Q: What does RS-DDH give for N₃WY (Pmc2₁, No. 26)?
A: The optical absorption threshold at 10 per micron is 3.174 eV, the spectral reflectance at 589 nm is 28.30 %, the refractive index at 589 nm is 3.273, the optical extinction coefficient at a wavelength of 589 nm is 0.000, the refractive index at 193 nm is 2.578 and the optical extinction coefficient at a wavelength of 193 nm is 2.025.

Q: What does r²SCAN give for OP₂Yb₄ (I4/mmm, No. 139)?
A: The optical absorption threshold at 10 per micron is 2.510 eV, the spectral reflectance at 589 nm is 25.53 %, the refractive index at 589 nm is 3.017, the optical extinction coefficient at a wavelength of 589 nm is 0.265, the refractive index at 193 nm is 1.696 and the optical extinction coefficient at a wavelength of 193 nm is 1.638.

Q: What does PBEsol give for O₁₂Sc₆Te (R3̄, No. 148) (at 4 GPa)?
A: The optical absorption threshold at 10 per micron is 4.690 eV, the spectral reflectance at 589 nm is 15.35 %, the refractive index at 589 nm is 2.288, the optical extinction coefficient at a wavelength of 589 nm is 0.000, the refractive index at 193 nm is 2.670 and the optical extinction coefficient at a wavelength of 193 nm is 1.238.

Q: What does MVS give for CSi (P3m1, No. 156) (+2.25% shear strain between [11-20] and [0001])?
A: The optical absorption threshold at 10 per micron is 5.271 eV, the spectral reflectance at 589 nm is 19.44 %, the refractive index at 589 nm is 2.577, the optical extinction coefficient at a wavelength of 589 nm is 0.000, the refractive index at 193 nm is 3.744 and the optical extinction coefficient at a wavelength of 193 nm is 0.937.
Experiment gives unstrained CSi (α, 6H, P63mc) a refractive index of 2.67.

Task: estimate the HSE06 result for Cu₂GeS₄Zn (Pmn2₁, No. 31) (at 12 GPa).
Answer: optical absorption threshold at 10 per micron 3.920 eV, spectral reflectance at 589 nm 20.02 %, refractive index at 589 nm 2.619, optical extinction coefficient at a wavelength of 589 nm 0.000, refractive index at 193 nm 2.596 and optical extinction coefficient at a wavelength of 193 nm 1.469
When Cu2GeS4Zn (I-4) at ambient pressure is measured, the refractive index is 2.65 (at 886 nm, variable-angle spectroscopic ellipsometry).

Q: What does DD-RSH-CAM give for Al₂S₂SeTeZn (P1, No. 1) (on the lattice of ZnGa2S2TeSe)?
A: The optical absorption threshold at 10 per micron is 4.204 eV, the spectral reflectance at 589 nm is 17.43 %, the refractive index at 589 nm is 2.433, the optical extinction coefficient at a wavelength of 589 nm is 0.000, the refractive index at 193 nm is 2.893 and the optical extinction coefficient at a wavelength of 193 nm is 1.756.

Q: What does r²SCAN give for Pb6S2SeTe3 (C2/m)?
A: The optical absorption threshold at 10 per micron is 1.629 eV, the spectral reflectance at 589 nm is 56.74 %, the refractive index at 589 nm is 6.455, the optical extinction coefficient at a wavelength of 589 nm is 2.027, the refractive index at 193 nm is 0.886 and the optical extinction coefficient at a wavelength of 193 nm is 1.373.

Task: estimate the r²SCAN+D3(BJ) result for C₂H₃CuClN (P2₁/m, No. 11).
Answer: optical absorption threshold at 10 per micron 3.708 eV, spectral reflectance at 589 nm 10.55 %, refractive index at 589 nm 1.962, optical extinction coefficient at a wavelength of 589 nm 0.000, refractive index at 193 nm 1.752 and optical extinction coefficient at a wavelength of 193 nm 0.167

Task: estimate the r²SCAN+rVV10 result for F₃Sb (Ama2, No. 40) (remark: doubtful: it relaxed to a cell whose proportions differ from the given one's by over 8%).
Answer: optical absorption threshold at 10 per micron 5.375 eV, spectral reflectance at 589 nm 7.888 %, refractive index at 589 nm 1.781, optical extinction coefficient at a wavelength of 589 nm 0.000, refractive index at 193 nm 1.468 and optical extinction coefficient at a wavelength of 193 nm 1.173
Experiment gives it a refractive index of 1.574 (at 589 nm, least principal value).

Q: What does r²SCAN give for Cd₃S₂Se (P6₃mc, No. 186) (at 2 GPa)?
A: The optical absorption threshold at 10 per micron is 3.155 eV, the spectral reflectance at 589 nm is 19.40 %, the refractive index at 589 nm is 2.558, the optical extinction coefficient at a wavelength of 589 nm is 0.187, the refractive index at 193 nm is 2.316 and the optical extinction coefficient at a wavelength of 193 nm is 1.362.

Task: estimate the TASK result for AuBr₃Fr₄ (Cmmm, No. 65).
Answer: optical absorption threshold at 10 per micron 5.433 eV, spectral reflectance at 589 nm 5.449 %, refractive index at 589 nm 1.609, optical extinction coefficient at a wavelength of 589 nm 0.000, refractive index at 193 nm 1.486 and optical extinction coefficient at a wavelength of 193 nm 0.784

Task: estimate the HLE17 result for O₆TeW (P3̄, No. 147).
Answer: optical absorption threshold at 10 per micron 2.463 eV, spectral reflectance at 589 nm 26.69 %, refractive index at 589 nm 3.136, optical extinction coefficient at a wavelength of 589 nm 0.061, refractive index at 193 nm 1.295 and optical extinction coefficient at a wavelength of 193 nm 0.663

Q: What does r²SCAN give for Au₂F₈Mg (I422, No. 97)?
A: The optical absorption threshold at 10 per micron is 4.348 eV, the spectral reflectance at 589 nm is 9.301 %, the refractive index at 589 nm is 1.878, the optical extinction coefficient at a wavelength of 589 nm is 0.002, the refractive index at 193 nm is 1.220 and the optical extinction coefficient at a wavelength of 193 nm is 1.029.

Task: estimate the optPBE-vdW result for rhombohedral S (R3̄, No. 148) (-2.25% biaxial strain in the (11-20) plane).
Answer: optical absorption threshold at 10 per micron 2.751 eV, spectral reflectance at 589 nm 24.33 %, refractive index at 589 nm 2.946, optical extinction coefficient at a wavelength of 589 nm 0.029, refractive index at 193 nm 1.784 and optical extinction coefficient at a wavelength of 193 nm 0.495
Experiment gives unstrained S (orthorhombic, Fddd) a refractive index of 2.04 (at 589 nm).

Q: What does PBEsol give for Ge₂SSeSn₂Te₂ (Pm, No. 6)?
A: The optical absorption threshold at 10 per micron is 0.746 eV, the spectral reflectance at 589 nm is 69.15 %, the refractive index at 589 nm is 4.745, the optical extinction coefficient at a wavelength of 589 nm is 5.340, the refractive index at 193 nm is 1.219 and the optical extinction coefficient at a wavelength of 193 nm is 2.055.

Task: estimate the DD-r²SCANH result for CuNaSe (Cmme, No. 67).
Answer: optical absorption threshold at 10 per micron 4.474 eV, spectral reflectance at 589 nm 14.09 %, refractive index at 589 nm 2.202, optical extinction coefficient at a wavelength of 589 nm 0.000, refractive index at 193 nm 1.942 and optical extinction coefficient at a wavelength of 193 nm 1.631

Q: What does PBEsol give for Ga₂S₂SeTeZn (P1, No. 1) (+0.8% uniaxial strain along [001])?
A: The optical absorption threshold at 10 per micron is 2.308 eV, the spectral reflectance at 589 nm is 30.99 %, the refractive index at 589 nm is 3.496, the optical extinction coefficient at a wavelength of 589 nm is 0.225, the refractive index at 193 nm is 1.819 and the optical extinction coefficient at a wavelength of 193 nm is 2.250.

Task: estimate the evGW0@r²SCAN result for Bi₆O₈Te (R3̄, No. 148).
Answer: optical absorption threshold at 10 per micron 3.225 eV, spectral reflectance at 589 nm 20.17 %, refractive index at 589 nm 2.630, optical extinction coefficient at a wavelength of 589 nm 0.000, refractive index at 193 nm 1.948 and optical extinction coefficient at a wavelength of 193 nm 1.530

Q: What does HSE06+D3 give for AsLiO₂ (P4/nmm, No. 129)?
A: The optical absorption threshold at 10 per micron is 1.978 eV, the spectral reflectance at 589 nm is 29.51 %, the refractive index at 589 nm is 3.026, the optical extinction coefficient at a wavelength of 589 nm is 0.982, the refractive index at 193 nm is 1.565 and the optical extinction coefficient at a wavelength of 193 nm is 1.361.

Task: estimate the PBEsol result for SnTiO3 (R-3c).
Answer: optical absorption threshold at 10 per micron 2.091 eV, spectral reflectance at 589 nm 35.72 %, refractive index at 589 nm 3.904 and optical extinction coefficient at a wavelength of 589 nm 0.495

Q: What does r²SCAN+rVV10 give for Bi₂O₆Te (Cmce, No. 64)?
A: The optical absorption threshold at 10 per micron is 3.370 eV, the spectral reflectance at 589 nm is 17.54 %, the refractive index at 589 nm is 2.442, the optical extinction coefficient at a wavelength of 589 nm is 0.001, the refractive index at 193 nm is 2.383 and the optical extinction coefficient at a wavelength of 193 nm is 1.354.

Q: What does HSE06+D3 give for BrHgI (Cmc2₁, No. 36) (at 1 GPa)?
A: The optical absorption threshold at 10 per micron is 3.798 eV, the spectral reflectance at 589 nm is 14.56 %, the refractive index at 589 nm is 2.234, the optical extinction coefficient at a wavelength of 589 nm is 0.000, the refractive index at 193 nm is 2.372 and the optical extinction coefficient at a wavelength of 193 nm is 1.734.

Q: What does HSEsol give for Cs₂F₂I₄Ti (C2/m, No. 12)?
A: The optical absorption threshold at 10 per micron is 2.245 eV, the spectral reflectance at 589 nm is 16.48 %, the refractive index at 589 nm is 2.363, the optical extinction coefficient at a wavelength of 589 nm is 0.088, the refractive index at 193 nm is 1.859 and the optical extinction coefficient at a wavelength of 193 nm is 0.438.

Task: estimate the HSE06 result for O₃SnSr (Imma, No. 74) (+2% biaxial strain in the (100) plane, other dimensions held).
Answer: optical absorption threshold at 10 per micron 4.462 eV, spectral reflectance at 589 nm 9.985 %, refractive index at 589 nm 1.924, optical extinction coefficient at a wavelength of 589 nm 0.000, refractive index at 193 nm 2.101 and optical extinction coefficient at a wavelength of 193 nm 0.272

Task: estimate the PBEsol result for spinel GeNi₂O₄ (at 5 GPa).
Answer: optical absorption threshold at 10 per micron 1.194 eV, spectral reflectance at 589 nm 18.95 %, refractive index at 589 nm 2.278, optical extinction coefficient at a wavelength of 589 nm 0.705, refractive index at 193 nm 1.448 and optical extinction coefficient at a wavelength of 193 nm 1.156

Q: What does HSE06 give for rhombohedral Ba₂BiO₆Sb?
A: The optical absorption threshold at 10 per micron is 3.985 eV, the spectral reflectance at 589 nm is 13.23 %, the refractive index at 589 nm is 2.144, the optical extinction coefficient at a wavelength of 589 nm is 0.000, the refractive index at 193 nm is 1.953 and the optical extinction coefficient at a wavelength of 193 nm is 0.813.

Task: estimate the TASK result for CdPb₂S₄Sn (Pmm2, No. 25).
Answer: optical absorption threshold at 10 per micron 1.914 eV, spectral reflectance at 589 nm 38.80 %, refractive index at 589 nm 4.103, optical extinction coefficient at a wavelength of 589 nm 0.882, refractive index at 193 nm 1.078 and optical extinction coefficient at a wavelength of 193 nm 1.889

Q: What does PBEsol give for Cd₂S₂SeTeZn₂ (Ama2, No. 40)?
A: The optical absorption threshold at 10 per micron is 2.490 eV, the spectral reflectance at 589 nm is 26.20 %, the refractive index at 589 nm is 3.072, the optical extinction coefficient at a wavelength of 589 nm is 0.259, the refractive index at 193 nm is 1.964 and the optical extinction coefficient at a wavelength of 193 nm is 2.029.

Task: estimate the HSE06+D3 result for MoSe₂ (P6̄m2, No. 187) (at 0.5 GPa).
Answer: optical absorption threshold at 10 per micron 2.127 eV, spectral reflectance at 589 nm 37.75 %, refractive index at 589 nm 4.147, optical extinction coefficient at a wavelength of 589 nm 0.394, refractive index at 193 nm 2.192 and optical extinction coefficient at a wavelength of 193 nm 2.315
In experiments on MoSe2 (2H, P63/mmc) at ambient pressure, the refractive index is 3.26 (at 400 nm, Kramers-Kronig reflectivity).

Task: estimate the HSE06 result for AgGaO2 (Pna21) (+5.4% shear strain between [001] and [010]).
Answer: optical absorption threshold at 10 per micron 4.332 eV, spectral reflectance at 589 nm 12.07 %, refractive index at 589 nm 2.059, optical extinction coefficient at a wavelength of 589 nm 0.092, refractive index at 193 nm 1.968 and optical extinction coefficient at a wavelength of 193 nm 0.448

Task: estimate the HSE06 result for Cu₂FrLiNa₂P₂ (C2/m, No. 12) (at 1 GPa).
Answer: optical absorption threshold at 10 per micron 1.912 eV, spectral reflectance at 589 nm 33.05 %, refractive index at 589 nm 3.551, optical extinction coefficient at a wavelength of 589 nm 0.711, refractive index at 193 nm 1.301 and optical extinction coefficient at a wavelength of 193 nm 1.621

Task: estimate the r²SCAN result for Ba₃Ga₃O₁₄SbSi₂ (P321, No. 150).
Answer: optical absorption threshold at 10 per micron 5.128 eV, spectral reflectance at 589 nm 8.402 %, refractive index at 589 nm 1.816, optical extinction coefficient at a wavelength of 589 nm 0.000, refractive index at 193 nm 2.066 and optical extinction coefficient at a wavelength of 193 nm 0.180